DFT results

AlOF in Cmmm, #65 by TASK -> computed excess of the least direct gap over the band gap in TASK 0.31 eV
LiBa₆ScTe₄S₆ in P-3, #147, temperature: 600, bands: hse06, carriers: electrons, doping: 19 by perturbation theory (r2SCAN) -> electronic permittivity, as AMSET was given it 7.2
HfSiO4 in I41/amd, temperature: 300 by r²SCAN -> lattice thermal conductivity in its best direction at 300 K by the Boltzmann equation in r2SCAN 22.26 W/(m K), mean lattice thermal conductivity with one isotope of each element at 300 K by the Boltzmann equation in r2SCAN 20.44 W/(m K), share of the heat-carrying phonons' scattering that is by four-phonon collisions at 300 K by the Boltzmann equation in r2SCAN 3.2 %, free path beyond which half of the heat is carried at 300 K by the Boltzmann equation in r2SCAN 88.5 nm, lattice thermal conductivity along a at 300 K by the Boltzmann equation in r2SCAN 19.32 W/(m K), lattice thermal conductivity along b at 300 K by the Boltzmann equation in r2SCAN 19.32 W/(m K) [measured: thermal conductivity 13.3 W/(m K) (polycrystal, 97.6% dense, 303 K, laser flash and hot disk)]
VW₇ in Im-3m, #229 by r2SCAN+rVV10 -> energy of formation -0.1 eV per atom
Rb₃As₄OBr₂Cl₄F₇(010) surface in P1, #1 by r²SCAN -> surface energy 0.1 J/m²
ordered In₀.₂₅Ga₀.₂₅Al₀.₅Sb(110) surface in I-4, #82 by r2SCAN+rVV10 -> surface energy 0.7 J/m²
AlSiS₃ in C2/m, #12 by r²SCAN -> volume 20 Å³ per atom
Ba₃Hg₅ in P6₃/mcm, #193 by r2SCAN, for the best-conducting or the mean polarisation -> energy of the lowest plasmon for the best-conducting or the mean polarisation 6.46 eV
Lu₂SbTe in R-3m, #166, spin-orbit: if heavy by the bands' velocities (r2SCAN, with PBEsol's spin-orbit correction) -> plasma energy in r2SCAN, with any correction for spin-orbit coupling 4.66 eV
ordered Ta₀.₅Nb₀.₅V₂ in F-43m, #216 by r²SCAN -> volume 15 Å³ per atom
TiNbS₄ in C2/m, #12 by r²SCAN -> root-mean-square Fermi velocity 4.85 10⁵ m/s, plasma frequency along a 2.20 eV, plasma frequency along b 4.38 eV, plasma frequency along c 3.91 eV, mean plasma frequency within the layers in r2SCAN 4.15 eV
TmBiO₃ in R-3, #148 by HSE (remark: 4f levels left out) -> computed band gap 4.0 eV
Na₂MgSi in P6₃/mmc, #194, temperature: 300 by Boltzmann equation in r2SCAN+rVV10 -> mean lattice thermal conductivity at 300 K by the Boltzmann equation in r2SCAN 2.88 W/(m K), lattice thermal conductivity in its worst direction at 300 K by the Boltzmann equation in r2SCAN 2.29 W/(m K), ratio of the best direction's lattice thermal conductivity to the worst's at 300 K by the Boltzmann equation in r2SCAN 1.39, mean width of the phonons, as a share of their frequency, at 300 K by the Boltzmann equation in r2SCAN 3.04 %, share of the lattice thermal conductivity that is tunnelling between modes at 300 K by the Boltzmann equation in r2SCAN 8.81 %
VO in Pmmn by r2SCAN+U -> free path beyond which half of the heat is carried at 300 K by the Boltzmann equation in r2SCAN+U 76.1 nm, share of the heat-carrying phonons' scattering that is by four-phonon collisions at 300 K by the Boltzmann equation in r2SCAN+U 6.2 %
TiGe2O6 in P42/mnm, temperature: 300, grain: 20, mass of: Ti, mass: 54.9 by Boltzmann equation in r2SCAN, with Ti's mass set to 54.9 -> mean lattice thermal conductivity at 300 K by the Boltzmann equation in r2SCAN, with one element's mass changed 17.47 W/(m K), lattice thermal conductivity in its best direction at 300 K by the Boltzmann equation in r2SCAN, with one element's mass changed 20.51 W/(m K), lattice thermal conductivity in its worst direction at 300 K by the Boltzmann equation in r2SCAN, with one element's mass changed 15.95 W/(m K), ratio of the best direction's lattice thermal conductivity to the worst's at 300 K by the Boltzmann equation in r2SCAN, with one element's mass changed 1.29, mean lattice thermal conductivity with one isotope of each element at 300 K by the Boltzmann equation in r2SCAN, with one element's mass changed 17.87 W/(m K), mean width of the phonons, as a share of their frequency, at 300 K by the Boltzmann equation in r2SCAN, with one element's mass changed 1.67 %
thortveitite-type Y₂Si₂O₇, temperature: 300 by Boltzmann equation in the hybrid HSE06 -> mean lattice thermal conductivity at 300 K by the Boltzmann equation in HSE06 9.41 W/(m K), lattice thermal conductivity in its worst direction at 300 K by the Boltzmann equation in HSE06 7.25 W/(m K), ratio of the best direction's lattice thermal conductivity to the worst's at 300 K by the Boltzmann equation in HSE06 1.58, mean width of the phonons, as a share of their frequency, at 300 K by the Boltzmann equation in HSE06 1.60 %, share of the lattice thermal conductivity that is tunnelling between modes at 300 K by the Boltzmann equation in HSE06 3.03 % [measured: thermal conductivity 6.3 W/(m K) (polycrystal, 295 K, steady-state thermoreflectance)]
Fe₃Pt in Immm, #71 by GGA-PBEsol -> phonon-limited resistivity at 300 K along the best direction 3.82 μΩ cm, mean spin polarisation of a current that phonons alone scatter 90 %, size of the mean spin polarisation of a current that phonons alone scatter 90 %, largest spin polarisation along any direction of a current that phonons alone scatter 94 %
W₂MoS₆ in P6₃/mcm, #193 by r2SCAN+rVV10 -> volume 18 Å³ per atom
Nb2GeSi2As in P4mm by GGA-PBEsol -> computed band gap 0.0 eV
Ba6Sr3Pb3Cu6Sn6Sb2S32 in R3, element: Sb by r²SCAN -> range of the isomer shifts of ¹²¹Sb's sites 0.07 mm/s, quadrupole coupling of ¹²¹Sb 0.54 mm/s
YSb₃Te₇Se₂ in C222₁, #20 by r²SCAN -> computed Kane energy of the transition across the least direct gap 0.12 eV
ordered In₀.₂Al₀.₈N in P2₁, #4 by r2SCAN+rVV10 -> net moment 0.0 μB per atom
NaFe₂Rh₃O₈ in P4₃32, #212 by r2SCAN+U -> density 6.15 g/cm³, energy above competing phases 44 meV/atom
Pt₅Hf₄SnS₂₀ in P2/m, #10 by r2SCAN+rVV10 -> bulk modulus 44 GPa
AsOCl in P2₁2₁2₁, #19 by r2SCAN+rVV10 -> density 3.43 g/cm³, energy above competing phases -11 meV/atom, cohesive energy 3.54 eV/atom
BaZn₂P₂ in P-3m1, #164, carriers: electrons by a model fitted to full electron-phonon transport (PBEsol, on bands fitted to HSE06's) -> peak power factor with electrons 25 μW/(cm K²)
Sc₃MgO in Pm-3m, #221 by r²SCAN -> bulk modulus 90 GPa
BeNiO₂ in P4₂/mmc, #131 by r²SCAN -> volume 8 Å³ per atom
Li₂YScC₂ in R3m, #160 by r²SCAN -> energy of formation -0.3 eV per atom
Cu₃TiTa₃O₁₁ in P6₃22, #182 by r2SCAN+U -> shear modulus 42 GPa, Young's modulus 119 GPa
ordered Mg₀.₅Hg₀.₁₂₅Cd₀.₂₅Zn₀.₁₂₅Sb₂ in P1, #1 by r2SCAN+rVV10 -> net moment 0.0 μB per atom
Bi4Cr3RhO12 in R3 by r2SCAN+U -> volume 12 Å³ per atom